In the lab, bulk TaBiO4 (P-1) shows a band gap of 3.06 eV (powder, UV-vis diffuse reflectance).
Q: What does HSE06@PBE give for a tetragonal TaBiO<sub>4</sub>(110) slab (space group I4<sub>1</sub>/amd) (5.3 Å film)?
A: The theoretical band gap is 4.62 eV.